BeBPO4F2 (#43) by r²SCAN0 → formation energy -2.83 eV per atom
Ca3Lu2CrFe4C10 (Amm2), double counting: fixed, bands: r2scan, kelvin: 600 by r²SCAN+DMFT at 600 K with a fixed double counting → magnetic ions' share of the states at the poorer edge of the gap by DMFT, taken as 0 if there is no gap or a wide band sets it 0.00 %
calcium telluride (CaTe) (#194) by r²SCAN → volume 32.8 Å³ per atom; vs measured: CaTe (Fm-3m): volume 31.93 Å³/atom (diffraction)
AlFeBaLi2As3 (#59), double counting: fixed, bands: r2scan, kelvin: 600 by r²SCAN+DMFT at 600 K with a fixed double counting, paramagnetic → paramagnet's gap by DMFT 0.0 eV
magnesium niobium nitride (Mg2NbN3) (#87) by r²SCAN → static dielectric constant 8.3
Ba2AgC (P-1) by r²SCAN (remark: the magnetic order is undecided) → largest atomic moment 0.03 μB, magnetisation 0.01 T, size of the spin polarisation at Fermi level 4 %
zirconium tantalum sulfide (Zr3TaS8) (#166) by r²SCAN+rVV10 → shear modulus 22 GPa, Young's modulus 57 GPa
BiNi2AlO6 (Pnma) by r²SCAN+U+rVV10 → formation energy -1.64 eV per atom
Y6O8(O2) (P21/c) by r²SCAN → volume 13.3 Å³ per atom
VMoCoAgZnSi (P-1) by r²SCAN → volume 13.5 Å³ per atom
IrAu3OF4 (#4) by r²SCAN → magnetic moment 0.00 μB per atom
zirconium iron germanide (ZrFe2Ge2) (#139) by r²SCAN (remark: the magnetic order is undecided) → largest atomic moment 2.73 μB, magnetisation 0.00 T, size of the spin polarisation at Fermi level 0.00 %, lead of parallel spins over the best other order -4 meV per magnetic atom
nickel scandium gallium sulfide (NiScGa2S5) (#160) by r²SCAN+rVV10 → bulk modulus 47 GPa
V8Si3O16 (#115) by r²SCAN+U → magnetic moment 0.00 μB per atom
Sn2AlSe5F (#14) by r²SCAN+rVV10 → calculated least direct gap 1.07 eV
Mo-Cr-Mn compound MoCr2Mn2 (#139), (1 0 1)-oriented surface by r²SCAN+rVV10 → surface energy 2.57 J/m²
Ti-Au compound TiAu6 (#85) by r²SCAN → formation energy -0.21 eV per atom
calcium titanium telluride (CaTi2Te5) (#63) by r²SCAN → magnetic moment 0.00 μB per atom
niobium cobalt arsenide (NbCo2As3) (#14) by r²SCAN+rVV10 → largest atomic moment 1.28 μB, magnetisation 0.00 T, size of the spin polarisation at Fermi level 0.00 %, lead of parallel spins over the best other order -17 meV per magnetic atom
Ruddlesden–Popper Sr3Ti2O7 (I4/mmm), (001) surface by r²SCAN → ionization energy 4.03 eV
titanium tungsten nitride (Ti3WN6) (#2) by r²SCAN → formation energy -1.20 eV per atom
NiMnCrNbTi (#6) by r²SCAN → formation energy -0.11 eV per atom
Y-Ti-Al compound Y2TiAl (#143) by r²SCAN → formation energy -0.20 eV per atom
LaGeP2 (P4/mbm) by r²SCAN+rVV10 → magnetic moment 0.00 μB per atom
manganese iron iridium boride (MnFe2IrB2) (#109) by r²SCAN → formation energy -0.24 eV per atom
calcium ruthenium hydride (Ca2RuH6) (#225) by r²SCAN → volume 10.3 Å³ per atom
thallium nickel telluride (TlNi2Te2) (#139), (0 0 1)-oriented surface by r²SCAN → surface energy 0.25 J/m²
Ba3WO6 (P21/c) by r²SCAN → magnetic moment 0.00 μB per atom
HfMo4C5 (R-3m) by r²SCAN → formation energy -0.24 eV per atom
VO2(M1) (P21/c) by r²SCAN+U → shear modulus 94 GPa, Young's modulus 246 GPa
BaOsO3 (P63/mmc) by PBEsol → density 9.31 g/cm³, energy above competing phases 68 meV/atom, states at Fermi level 0.49 per eV per atom
strontium copper tantalum oxide (Sr2CuTaO6) (#225) by r²SCAN → density 7.02 g/cm³, energy above competing phases 29 meV/atom, cohesive energy 5.88 eV/atom